formula; symmetry; system; functional; remark; result; observed
V-Pd-Au compound V5Pd4Au6; C2/m; -; DFT-r2SCAN; -; net magnetic moment 0.00 μB/atom; -
LiGa3GeBiSb; R3m; -; r²SCAN+D4; -; formation energy -0.17 eV/atom; -
LaNbO3; Pnma; double counting: following, bands: pbesol, kelvin: 600; PBEsol+DMFT at 600 K; -; magnetic ions' share of the states at the poorer edge of the gap by DMFT, taken as 0 if there is no gap or a wide band sets it 0.00 %; -
Hf-Ti-Ni compound HfTi2Ni9; P63/mmc; -; DFT-r2SCAN; -; "density 9.42 g/cm³; energy above competing phases 17 meV/atom; cohesive energy 5.26 eV/atom; states at Fermi level 0.26 per eV per atom"; -
VCu2Zn; I4/mmm; -; DFT-r2SCAN; -; "density 8.03 g/cm³; energy above competing phases 11 meV/atom; cohesive energy 3.54 eV/atom; states at Fermi level 0.47 per eV per atom"; -
CuGa3O6; P2/m; -; DFT-r2SCAN; the magnetic order is undecided; "largest atomic moment 1.00 μB; magnetisation 0.06 T; size of the spin polarisation at Fermi level 19 %"; -
bismuth niobium oxide BiNbO4; P32; -; DFT-r2SCAN; -; volume 19.7 Å³/atom; BiNbO4 (P-1): volume = 13.55 Å³/atom (diffraction)
NiPd6Hg5; P4/nmm; -; DFT-r2SCAN; -; bulk modulus 137 GPa; -